| Formula | Symmetry | Case | lab value | Method | Remark | Result |
|---|---|---|---|---|---|---|
| Ag-In compound Ag3In2 | P-3m1 | - | - | WC | - | DOS near EF (about ±0.2 eV) 0.267 states/eV per atom |
| Ti-Nb-W-Al compound TiNbWAl | P4mm | at p = 5 GPa | - | LDA | - | DOS near EF (about ±0.2 eV) 0.520 states/eV per atom; average band velocity magnitude at EF 3.010 10⁵ m/s |
| GaGe5 | P-3m1 | - | - | r²SCAN | - | DOS near EF (about ±0.2 eV) 0.440 states/eV per atom; orientationally averaged unscreened plasma frequency 11.72 eV; unscreened plasma energy in the basal plane 12.02 eV; Drude plasma energy ħω_p along the c axis 11.09 eV; direction-averaged ρλ 5.630 10⁻¹⁶ Ω m²; in-plane ρ0 × λ (⊥ c) 5.267 10⁻¹⁶ Ω m² |
| Cs-Cd-Bi compound CsCdBi | P4/nmm | - | - | PBEsol | - | DOS near EF (about ±0.2 eV) 0.124 states/eV per atom; shear modulus (VRH average) 8.80 GPa; modulus of elasticity (Hill average) 22.39 GPa; elastic tensor component C11 35.99 GPa; elastic tensor component C12 7.26 GPa; elastic tensor component C13 10.43 GPa |
| hafnium germanide (Hf2Ge) | I4/mcm | +1.5% uniaxial deformation along [100] | - | HSE06 | doubtful | DOS near EF (about ±0.2 eV) 0.334 states/eV per atom |
| orthorhombic tungsten diphosphide | - | - | - | WC | - | DOS near EF (about ±0.2 eV) 0.181 states/eV per atom |
| W2Nb3C5 | P-6m2 | - | - | r²SCAN | - | DOS near EF (about ±0.2 eV) 0.522 states/eV per atom |
| Co2NiGeSi2 | P4mm | with the lattice vectors of RuCo2GeSi2 | - | LDA | - | DOS near EF (about ±0.2 eV) 0.680 states/eV per atom; largest atomic spin magnetic moment 0.000 μ_B; DOS spin polarization near EF -12.22 % |
| Co-Pt compound CoPt8 | I4/mmm | (001) plane strained biaxially by +0.75% | - | r²SCAN+rVV10 | - | DOS near EF (about ±0.2 eV) 1.030 states/eV per atom; DOS spin polarization near EF -17.78 %; largest atomic spin magnetic moment 2.339 μ_B; total energy per atom referenced to zero strain 1.399 meV per atom; mean in-plane stress (negative in compression) 1.992 GPa |
| scandium telluride (Sc2Te) | I4/mmm | (001) plane strained biaxially by -3% | - | r²SCAN+SOC | - | DOS near EF (about ±0.2 eV) 0.793 states/eV per atom; total energy per atom referenced to zero strain 19.21 meV per atom; mean in-plane stress (negative in compression) -4.766 GPa |
| Ta-Cu-Al compound TaCu2Al | P4/mmm | with the lattice vectors of TaRh2Al | - | HSE06 | - | DOS near EF (about ±0.2 eV) 0.395 states/eV per atom |
| hafnium selenide (HfSe) | P6_3/mmc | - | - | HSE06 | - | DOS near EF (about ±0.2 eV) 0.265 states/eV per atom; average band velocity magnitude at EF 4.883 10⁵ m/s |
| chromium monogermanide | P2_13 | (001) plane strained biaxially by +0.5% | - | rev-vdW-DF2 | - | DOS near EF (about ±0.2 eV) 0.996 states/eV per atom; DOS spin polarization near EF 40.78 %; largest atomic spin magnetic moment 1.013 μ_B |
| V-Ru-Ir compound V2Ru5Ir | Amm2 | - | - | r²SCAN | - | DOS near EF (about ±0.2 eV) 1.301 states/eV per atom |
| Ta-Nb-Ru compound Ta2NbRu | Fm-3m | - | - | LDA+SOC | - | DOS near EF (about ±0.2 eV) 0.620 states/eV per atom; average band velocity magnitude at EF 4.901 10⁵ m/s |
| α-VSr2O4 | I4/mmm | (001) plane strained biaxially by +1% | - | r²SCAN | - | DOS near EF (about ±0.2 eV) 0.329 states/eV per atom; DOS spin polarization near EF 97.72 %; largest atomic spin magnetic moment 0.866 μ_B; total energy per atom referenced to zero strain 2.419 meV per atom; mean in-plane stress (negative in compression) 2.692 GPa |
| V2H | C2/m | - | - | PBEsol | - | DOS near EF (about ±0.2 eV) 0.714 states/eV per atom; average band velocity magnitude at EF 3.472 10⁵ m/s; orientationally averaged unscreened plasma frequency 5.698 eV; direction-averaged ρλ 6.756 10⁻¹⁶ Ω m² |
| Cu2HgPbS4 | I-42m | at 3 GPa | - | v2-sregTM | - | DOS near EF (about ±0.2 eV) 0.215 states/eV per atom |
| HfTiCN | P2/m | - | HfTiCN (alloy, Fm-3m): Poisson's ratio 0.21 (sound velocity) | PBEsol | - | DOS near EF (about ±0.2 eV) 0.297 states/eV per atom; shear modulus (VRH average) 197.8 GPa; modulus of elasticity (Hill average) 476.4 GPa; ν (Hill average) 0.204; longitudinal wave velocity of the polycrystalline aggregate 7.384 km/s; polycrystalline shear wave velocity 4.501 km/s |
| V-Rh compound V8Rh | I4/mmm | +1.2% uniaxial deformation along [001] | - | HSE06 | - | DOS near EF (about ±0.2 eV) 0.779 states/eV per atom; total energy per atom referenced to zero strain 1.330 meV per atom; uniaxial stress σ (positive in tension) 3.096 GPa |
| CuPtSb | F-43m | - | - | mBEEF | - | DOS near EF (about ±0.2 eV) 0.436 states/eV per atom; average band velocity magnitude at EF 9.269 10⁵ m/s |
| Sc2LaNSe2 | P-3m1 | - | - | HISS | - | DOS near EF (about ±0.2 eV) 0.292 states/eV per atom |
| Ba2Au4ZnGaIn2 | C222 | +2% biaxial strain in the (001) plane, other dimensions held | - | PBEsol | - | DOS near EF (about ±0.2 eV) 0.559 states/eV per atom; total energy per atom referenced to zero strain 8.068 meV per atom; mean in-plane stress (negative in compression) 2.518 GPa |
| Ta-In compound Ta3In | P4/mmm | +2.4% uniaxial deformation along [001] | - | SCAN | - | DOS near EF (about ±0.2 eV) 0.527 states/eV per atom; average band velocity magnitude at EF 3.860 10⁵ m/s |
| Zr-Cu-Al compound ZrCuAl2 | P4/mmm | - | - | HISS | - | DOS near EF (about ±0.2 eV) 0.276 states/eV per atom; average band velocity magnitude at EF 7.437 10⁵ m/s |
| CuAsSe | P-3m1 | - | - | PBEsol | - | DOS near EF (about ±0.2 eV) 0.300 states/eV per atom; orientationally averaged unscreened plasma frequency 3.402 eV; unscreened plasma energy in the basal plane 3.466 eV; Drude plasma energy ħω_p along the c axis 3.272 eV; direction-averaged ρλ 24.33 10⁻¹⁶ Ω m²; in-plane ρ0 × λ (⊥ c) 23.02 10⁻¹⁶ Ω m² |
| NiSi | Pmmn | +3.38% shear strain between [001] and [010] | - | MS-B86bl | - | DOS near EF (about ±0.2 eV) 0.269 states/eV per atom; average band velocity magnitude at EF 5.896 10⁵ m/s; total energy per atom referenced to zero strain 5.330 meV per atom; τ 4.483 GPa |
| cobalt monoboride | P6_3/mmc | with the lattice vectors of PtB | - | HSE06 | - | DOS near EF (about ±0.2 eV) 0.229 states/eV per atom; DOS spin polarization near EF 8.86 %; largest atomic spin magnetic moment 2.027 μ_B |
| NbCu2 | Immm | - | - | r²SCAN | - | DOS near EF (about ±0.2 eV) 0.480 states/eV per atom; average band velocity magnitude at EF 4.089 10⁵ m/s; orientationally averaged unscreened plasma frequency 5.167 eV; direction-averaged ρλ 12.44 10⁻¹⁶ Ω m² |
| yttrium zirconium arsenide (YZrAs) | P4/nmm | - | - | optB88-vdW | - | DOS near EF (about ±0.2 eV) 0.895 states/eV per atom |
| Mo3S5Te | P31m | with the lattice vectors of Hf3S5Te | - | rVV10 | doubtful: a control may not isolate what it is meant to, or may not be quite as described | DOS near EF (about ±0.2 eV) 0.678 states/eV per atom |
| HfZr2TaN4 | P3m1 | - | - | N12 | - | DOS near EF (about ±0.2 eV) 0.341 states/eV per atom |